Formula & Space group & Case & Functional & Result & observed \\
\hline
Hg5S4Se & I-4, #82 & - & DFT-HSE06 & calculated smallest valence-to-conduction band gap at the same k-point 0.260 eV & - \\
Mn2SnSe4 & P2/m, #10 & - & DFT-HSE06 & calculated smallest valence-to-conduction band gap at the same k-point 1.319 eV; highest spin moment of any atom 4.581 Bohr magnetons & - \\
Sr2PtSe & P4/mmm & - & DFT-HSE06 & calculated smallest valence-to-conduction band gap at the same k-point 1.773 eV & - \\
Hf2SnSSe5 & P3m1, #156 & +2.4% uniaxial strain along [11-20] & RS-DDH & calculated smallest valence-to-conduction band gap at the same k-point 1.748 eV & - \\
Cs2Bi2O5 & P1, #1 & -2.25% uniaxial strain along [100] & DFT-HSE06 & calculated smallest valence-to-conduction band gap at the same k-point 2.468 eV & - \\
ScGa2AlN4 & P3m1, #156 & -3% biaxial strain in the (0001) plane & DFT-HSE06 & calculated smallest valence-to-conduction band gap at the same k-point 3.865 eV & - \\
ZnGa2SiN4 & I-42m, #121 & on the lattice of ZnIn2SiN4 & DFT-HSE06 & calculated smallest valence-to-conduction band gap at the same k-point 2.690 eV & - \\
Sb2O3 & P-421c & - & DFT-HSE06 & calculated smallest valence-to-conduction band gap at the same k-point 3.480 eV & Sb2O3 (Pccn): optical gap 3.32 eV (taking the transition as direct, at an unstated temperature, by diffuse reflectance, on a powder) \\
Janus SnSSe & P3m1, #156 & +1% uniaxial strain along [11-20] & HSE06+D3(BJ) & calculated smallest valence-to-conduction band gap at the same k-point 2.187 eV & - \\
Ga2AlNAs2 & I-4m2, #119 & at 10 GPa & DFT-HSE06 & calculated smallest valence-to-conduction band gap at the same k-point 0.897 eV & - \\
In2TiF6 & C2/m, #12 & +4.5% shear strain between [001] and [010] & SCAN+rVV10 & calculated smallest valence-to-conduction band gap at the same k-point 1.859 eV & - \\
IrSnTe & P2_1/c, #14 & - & HISS+SOC & calculated smallest valence-to-conduction band gap at the same k-point 1.070 eV & - \\